DFT results

Within LDA, the (110) face of sodium sulfide in Fm$\bar{3}$m (15.8 Å thick layer) is found to have an E$_{surf}$ of 0.48 J/m^2.

A neutral Sc vacancy in Sc2MgO4 in Fd-3m (28-atom cell) was studied in HSE06 (remark: doubtful: the step to a band edge, which was taken from another method's bands, may not hold here), where its computed gap between the highest occupied and lowest unoccupied levels equals 0.000 eV.

The (110) face of gallium arsenide (16.1 Å thick layer) was studied in HSE06@PBE, where its ionization potential (IP) equals 5.25 eV. Experiment gives it an ionisation energy of 5.47 eV ((110) face, 300 K, photoelectric threshold).

An ultrathin sheet of zinc indium sulfide was studied in rVV10 (remark: doubtful), where its electron work function equals 6.54 eV.

ordered PdSbTe$_{0.75}$Se$_{0.25}$ in R3 was studied in GGA-PBE (remark: doubtful: it includes the strain energy of another functional's geometry), where its enthalpy of formation equals -0.32 eV per atom.

Within GGA-PBEsol, MoAs in I41md is found to have an enthalpy of formation of -0.25 eV per atom.

Sulfur replacing arsenic (6-fold site) in a sheet of arsenic telluride (1 out of 12) was studied in HSE03, where its net spin magnetisation per cell equals 1 Bohr magnetons and its max. atomic spin moment m$_s$ equals 0.192 Bohr magnetons.

A neutral silicon vacancy in β-molybdenum disilicide in P6$_2$22 (silicon-rich, 27 atoms/cell) was studied in LDA (remark: doubtful: it includes the strain energy of another functional's geometry), where its formation energy E$_f$ equals 2.05 eV.

Au1 Pt7 in Fm$\bar{3}$m was studied in SevenNet-l3i5 (machine-learned potential), where its enthalpy of mixing ΔH$_{mix}$ with respect to pure Fm$\bar{3}$m platinum and Fm$\bar{3}$m gold equals 25.97 meV/atom, its Poisson's ratio (Voigt–Reuss–Hill average) equals 0.397, its v$_L$ (polycrystal) equals 3.809 km/s, its polycrystalline transverse sound velocity equals 1.573 km/s and its Debye temperature from elastic constants equals 210.5 K.

Within GGA-PBEsol, the (100) surface of YZnAsO in P4/nmm (7.9 Å film) is found to have a computed bandgap energy of 0.95 eV. Experiment gives bulk YZnAsO (P4/nmm) a band gap of 1.9 eV (optical).

The (001) face of aluminum tantalate in P2/c (7.3 Å thick layer) was studied in SCAN (remark: doubtful: it includes the strain energy of another functional's geometry), where its E$_{surf}$ equals 1.79 J/m^2.

Within SevenNet-0 (machine-learned potential), calcium stannate in R$\bar{3}$ is found to have an atomic volume of 13.9 A^3/atom. Experiment gives CaSnO3 (R-3) a volume of 13.29 Å³/atom (diffraction).

ordered W$_{0.5}$Mo$_{0.5}$Se$_{0.5}$Te$_{1.5}$ in C2/m was studied in HSE06@PBE, where its computed bandgap energy equals 1.13 eV.

Co substituting for Cu in CuAg3Cl4 in P-43m (1 in 4) was studied in GGA-PBE, where its substitution energy equals 1.21 eV.

Within GGA-PBE, carbon replacing nitrogen (site 5 of 8) in In2 N4 Sc1 Y1 in Pm (C doping level: 6.25%) is found to have a computed maximum gap around the Fermi energy of 0.817 eV and a computed gap between the highest occupied and lowest unoccupied levels of 0.000 eV.

S1 Se1 Sn1 in C2/m was studied in PBE+D3(BJ), where its atomic volume equals 24.0 A^3/atom.

The (11$\bar{2}$0) face of Ga1 P6 Sb1 in R3m (18.2 Å thick layer) was studied in LDA, where its electron work function equals 5.01 eV.

Within PET-OMat-S (machine-learned potential), RuFe2Ni in P4/mmm is found to have a min. optical phonon freq. at Γ (imag. as negative) of 153.4 cm^-1.

The (101) face of bismuth oxytelluride in I4/mmm (3.8 Å thick layer) was studied in r²SCAN, where its ionization potential (IP) equals 4.68 eV.

The (110) face of Al1 Cu2 Ni1 in F$\bar{4}$3m (4.0 Å thick layer) was studied in GGA-PBE (remark: doubtful: it includes the strain energy of another functional's geometry), where its E$_{surf}$ equals 1.46 J/m^2.

A neutral cesium vacancy in vacancy-ordered double perovskite cesium platinum iodide (simulation box of 36 atoms) was studied in PBE0, where its computed maximum gap around the Fermi energy equals 0.997 eV, its computed gap between the highest occupied and lowest unoccupied levels equals 0.426 eV, its net spin magnetisation per cell equals 1 Bohr magnetons and its max. atomic spin moment m$_s$ equals 0.035 Bohr magnetons. As measured, undoped Cs2PtI6 (Fm-3m) has a band gap of 1.3 eV (powder, experimental gap).

ordered InAs$_{0.5}$P$_{0.5}$ in P3m1 was studied in GGA-PBE, where its B$_0$ equals 53 GPa.

The (10-11) surface of LaAu2 in P6/mmm (10.8 Å film) was studied in GGA-PBEsol, where its E$_{surf}$ equals 0.85 J/m^2.

Within MACE-MPA-0 (machine-learned potential), a neutral selenium vacancy in ordered NbSSe$_{0.5}$Te$_{0.5}$ in P3m1 (24-atom supercell, referenced to the pure elements) (remark: doubtful: it includes the strain energy of another functional's geometry) is found to have a formation energy E$_f$ of 2.47 eV.